Simulation summary

- CoNi2Pd (P3m1): GGA-PBE net magnetization 0.89 μB/atom
- NiCoIrAl3 (No. 99): GGA-PBEsol net magnetization 0.09 μB/atom
- Ga7P4As2Sb (No. 160), +1.5% uniaxial strain along [0001]: GGA-PBE volume 23.1 A^3/atom
- ScVBr6 (No. 162), +2% uniaxial strain along [1-100]: r2SCAN+rVV10 density of states within about 0.2 eV of the Fermi energy 0.672 states/eV per atom, degree of spin polarisation around E_F 100 %, largest local magnetic moment (spin contribution) 1.944 μ_B
- TaNbCN (No. 187): revTPSS density of states within about 0.2 eV of the Fermi energy 0.493 states/eV per atom
- In2GaAlSb4 (No. 156): MACE-MPA-0 (machine-learned potential) volume 32.8 A^3/atom
- VWO5 (No. 31), at 6 GPa: GGA-PBEsol lattice parameter along the a axis 3.785 angstrom, unit-cell parameter b 3.766 angstrom, unit-cell parameter c 11.94 angstrom, ρ_calc 6.140 g cm⁻³, mean nearest-neighbour distance 1.801 angstrom, average distance from the V site to the atoms in its nearest-neighbour shell 1.628 angstrom
- tantalum mononitride (TaN) (No. 194): GGA-PBEsol lowest zone-center optical phonon frequency (negative if imaginary) 120.0 cm⁻¹
- WMoS4 (No. 160): PBE+D3(BJ) calculated lowest direct bandgap 1.561 eV [experiment: WMoS4 (alloy, P63/mmc): smallest direct gap 1.85 eV (photoluminescence)]
- VTaC2 (No. 166), +1% biaxial strain in the (0001) plane, other dimensions held: GGA-PBE mean nearest-neighbour distance 2.165 angstrom, d_min(Ta–first shell) 2.212 angstrom, maximum distance from Ta to its first-shell neighbors 2.212 angstrom
- rutile NiF2 (P42/mnm), +1.6% biaxial strain in the (001) plane: GGA-PBEsol lowest zone-center optical phonon frequency (negative if imaginary) 81.85 cm⁻¹
- wurtzite-stannite MgCu2SiSe4, -4.5% uniaxial strain along [100]: revTPSS harmonic mean of the directional hole effective masses 0.472 mₑ